## PbSi4C (space group Imm2), -1.2% uniaxial strain along [010]
LDA results
density of electronic states g(E) within roughly 0.2 eV on either side of the Fermi level: 0.283 states/eV per atom
energy relative to the unstrained structure: 1.106 meV atom⁻¹
uniaxial normal stress (compression negative): -1.475 GPa

## Ba3La (space group Fm-3m)
HSE06 results
softest optical mode frequency at q = 0 (negative if unstable): 60.93 cm^-1

## MgPb2SSe2 (space group Imm2), +0.75% uniaxial strain parallel to [100]
PBEsol results
average volume per atom: 24.9 Å3/atom

## Cu2GaInS4 (space group I-4)
HSE06 results
unit cell dimension a: 5.455 Å
cell length c: 10.87 Å
volumetric mass density: 4.515 g cm⁻³
⟨dNN⟩: 2.330 Å
min. Cu–1NN distance: 2.329 Å
d_max from Cu to its first coordination shell: 2.348 Å

## AsCuNa2S4 (space group I-42m)
r2SCAN results
remark: without LO-TO splitting
highest optical phonon frequency at Γ: 379 cm^-1

## CaSn2Te3 (space group P-3m1)
PBEsol results
hole conductivity effective mass (directional harmonic mean): 0.113 m_e
Hill-averaged shear modulus GH: 26.47 GPa
E_VRH: 66.33 GPa
C11: 77.54 GPa
C12: 20.78 GPa

## Ag2CaS4Si (space group I222)
SCAN0 results
calculated band-gap energy: 2.42 eV

## Fe3Si (triiron silicide) (space group Fm-3m)
r2SCAN results
average volume per atom: 11.1 Å3/atom
observed: volume 11.24 Å³/atom (diffraction)

## AsGe2LaPt (space group I4mm)
AM05 results
formation energy per atom: -0.77 eV per atom

## Ba2Ca7Cd2Sr (space group I4mm)
PBEsol results
formation energy per atom: -0.09 eV per atom

## Ni8V (space group I4/mmm)
MACE-MPA-0 (machine-learned potential) results
Hill-averaged shear modulus GH: 94.09 GPa
E_VRH: 245.9 GPa
C11: 360.7 GPa
C12: 100.2 GPa
C13: 176.8 GPa
C33: 282.0 GPa

## rhombohedral LAO
LDA results
static dielectric constant: 25.3
observed: static permittivity 23.4 (rhombohedral perovskite, ceramic, 298 K, microwave frequency)

## SiC (space group Imm2), +1.6% biaxial strain in the (100) plane, other dimensions held
GW (G0W0 from r2SCAN) results
calculated band-gap energy: 1.25 eV
observed: unstrained SiC (4H, P63mc): band gap 3.27 eV

## Br4CaLi2 (space group C2/m)
PBEsol results
softest optical mode frequency at q = 0 (negative if unstable): 41.37 cm^-1
mean electronic dielectric constant ε∞: 3.057
n∞ (orientational average): 1.748

## Ba3S4Sn (space group Pmm2), at 6 GPa
HSE06 results
calculated direct gap Eg,dir: 1.716 eV

## TaZnSi2 (space group P4/mmm), on the lattice of TaZnAl2
PBEsol results
ρ × λ parallel to the c axis: 6.083 10⁻¹⁶ Ω m²

## CuSn (space group P2/m)
PET-MAD-S 1.6 (machine-learned potential) results
remark: doubtful: it relaxed to a cell whose proportions differ from the given one's by over 8%
average volume per atom: 19.0 Å3/atom
observed: CuSn (P63/mmc): volume 19.33 Å³/atom (diffraction)

## Ca2NbO6Sc (space group Fm-3m)
BEEF-vdW results
softest optical mode frequency at q = 0 (negative if unstable): -216.1 cm^-1

## BaMgAu2Si2 (space group P-3m1)
r2SCAN+D3(BJ) results
density of electronic states g(E) within roughly 0.2 eV on either side of the Fermi level: 0.399 states/eV per atom

## AlN (aluminum nitride) (space group Fm-3m), +0.8% uniaxial strain parallel to [111]
HSE06 results
calculated band-gap energy: 5.99 eV
observed: unstrained AlN (adamantine, P63mc): band gap 6.2 eV (300 K)

## CdLiRbSe2 (space group I-4m2), same cell size and shape as RbLiCdS2
HSE06 results
calculated band-gap energy: 2.65 eV

## As3La6SbSe2 (space group C2)
vdW-DF2 results
formation energy per atom: -1.72 eV per atom

## chalcopyrite CuBSe2 (space group I-42d), +1.5% biaxial strain in the (001) plane
PBEsol results
remark: without LO-TO splitting
highest optical phonon frequency at Γ: 577 cm^-1

## Hg2SSe3Te2 (space group Cm), under biaxial strain of -0.75% in the (001) plane
r2SCAN+D4 results
calculated direct gap Eg,dir: 0.802 eV

## SbF3 (space group Ama2), at 2 GPa
GW (G0W0 from PBEsol) results
calculated direct gap Eg,dir: 7.232 eV

## AuTiZr (space group I4mm)
PBEsol results
electron-phonon resistivity at 300 K: 25.8 μΩ-cm

## AuCu3-type lanthanum tristannide
r2SCAN results
unit cell dimension a: 4.799 Å
volumetric mass density: 7.440 g cm⁻³
⟨dNN⟩: 3.393 Å
observed: a = 4.774 Å (quoted from Gambino et al.)

## AlAs5Ga2In2 (space group I-4m2), under biaxial strain of -0.8% in the (001) plane
HSE06 results
unit cell dimension a: 4.097 Å
cell length c: 29.58 Å
volumetric mass density: 5.155 g cm⁻³
⟨dNN⟩: 2.499 Å
min. Ga–1NN distance: 2.473 Å
d_max from Ga to its first coordination shell: 2.481 Å

## WPt2Cu (space group P4/mmm), -1.5% biaxial strain in the (100) plane
r2SCAN results
remark: without LO-TO splitting
highest optical phonon frequency at Γ: 228 cm^-1

## MnO (manganese(II) oxide) (space group Cmc21), under biaxial strain of -1% in the (001) plane
vdW-DF-cx results
net magnetization: 0.00 μB/atom

## LaSc2Ga3 (space group P4/mmm), -0.8% biaxial strain in the (001) plane
PET-OMAD-S (machine-learned potential) results
remark: without LO-TO splitting
highest optical phonon frequency at Γ: 214 cm^-1

## HIOZr (space group R-3m)
rVV10 results
electron effective mass: 1.18 m_e